When tetragonal SrNiSn2Si (I4mm) is calculated with HSE12s (remark: without LO-TO splitting), the highest zone-center phonon frequency is 329 cm⁻¹.
When tetragonal ordered CdS0.25Se0.75 (I-42m) is calculated with DFT (r2SCAN) (remark: without LO-TO splitting), the highest zone-center phonon frequency is 260 cm⁻¹.
We ran DFT (r2SCAN) on cubic SrCaPtCu (F-43m) (on the lattice of SrCaPtAu) (remark: without LO-TO splitting) and found that its highest zone-center phonon frequency is 173 cm⁻¹.
We ran DFT (r2SCAN) on w-BN (+2.25% shear strain between [11-20] and [1-100]) (remark: without LO-TO splitting) and found that its highest zone-center phonon frequency is 1146 cm⁻¹. As measured, unstrained BN (hexagonal, AA' stacking, P63/mmc) has a highest zone-centre phonon of 1366 cm⁻¹ (Raman spectroscopy).
We ran DFT (PBEsol) on rhombohedral BaIr2Co (R3m) (remark: without LO-TO splitting) and found that its highest zone-center phonon frequency is 237 cm⁻¹.
We ran hybrid DFT (HSE06) on NbCuIn2 (P4/mmm) (remark: without LO-TO splitting) and found that its highest zone-center phonon frequency is 224 cm⁻¹.
We ran hybrid DFT (HSE06) on tetragonal Li2GaScO4 (I-4) (on the lattice of Li2GaAlO4) (remark: without LO-TO splitting) and found that its highest zone-center phonon frequency is 721 cm⁻¹.
We ran PET-OMat-S (machine-learned potential) on ferroelectric LiNbO3 (R3c) (remark: without LO-TO splitting) and found that its highest zone-center phonon frequency is 851 cm⁻¹. As measured, LiNbO3 (R-3) has a highest zone-centre phonon of 738 cm⁻¹ (powder, Raman scattering).
We ran DFT (PBEsol) on PdCoO2 delafossite (-1.2% biaxial strain in the (0001) plane) (remark: without LO-TO splitting) and found that its highest zone-center phonon frequency is 688 cm⁻¹. Experimentally, unstrained PdCoO2 (delafossite, R-3m) has a highest zone-centre phonon of 730 cm⁻¹ (single crystal).
When trigonal In2B2NSb3 (P3m1) is calculated with DFT (r2SCAN) (remark: without LO-TO splitting), the highest zone-center phonon frequency is 605 cm⁻¹.
We ran DFT (PBEsol) on Ba3GaO (Pm-3m) (remark: without LO-TO splitting) and found that its highest zone-center phonon frequency is 164 cm⁻¹.
We ran hybrid DFT (HSE06) on rhombohedral HfTeH2 (R3m) (remark: without LO-TO splitting) and found that its highest zone-center phonon frequency is 1299 cm⁻¹.
When HfTi3P2 (I4mm) is calculated with DFT (r2SCAN) (remark: without LO-TO splitting), the highest zone-center phonon frequency is 403 cm⁻¹.
When orthorhombic Rb2AuBi (Cmcm) is calculated with hybrid DFT (HSE06) (remark: without LO-TO splitting), the highest zone-center phonon frequency is 147 cm⁻¹.
We ran DFT (r2SCAN) on tetragonal Cs2AgCl7 (I4/mmm) (+2.4% uniaxial strain along [001], other dimensions held) (remark: without LO-TO splitting) and found that its highest zone-center phonon frequency is 354 cm⁻¹.
We ran EAM (force field) on cubic Pt7Ag (Fm-3m) (remark: without LO-TO splitting) and found that its highest zone-center phonon frequency is 197 cm⁻¹.
We ran SevenNet-l3i5 (machine-learned potential) on tetragonal Rb2PdF5 (P4/mmm) (-1.2% biaxial strain in the (100) plane) (remark: without LO-TO splitting) and found that its highest zone-center phonon frequency is 476 cm⁻¹.
We ran hybrid DFT (HSE06) on monoclinic SrLaO4 (Cm) (+2.25% biaxial strain in the (100) plane, other dimensions held) (remark: without LO-TO splitting) and found that its highest zone-center phonon frequency is 1222 cm⁻¹.
We ran PET-OMat-S (machine-learned potential) on orthorhombic TaIr (Cmcm) (remark: without LO-TO splitting) and found that its highest zone-center phonon frequency is 185 cm⁻¹.
When orthorhombic W2Nb (Cmmm) is calculated with DFT (r2SCAN) (remark: without LO-TO splitting), the highest zone-center phonon frequency is 259 cm⁻¹.
We ran DFT (PBEsol) on cubic MgTiNi2 (Fm-3m) (remark: without LO-TO splitting) and found that its highest zone-center phonon frequency is 337 cm⁻¹.
We ran hybrid DFT (HSE06) on orthorhombic TaTiSi2 (Amm2) (remark: without LO-TO splitting) and found that its highest zone-center phonon frequency is 468 cm⁻¹.
We ran HISS on trigonal BaPb2 (P-3m1) (remark: without LO-TO splitting) and found that its highest zone-center phonon frequency is 112 cm⁻¹.
We ran DFT (LDA) on tetragonal NbCu3 (I4/mmm) (remark: without LO-TO splitting) and found that its highest zone-center phonon frequency is 246 cm⁻¹.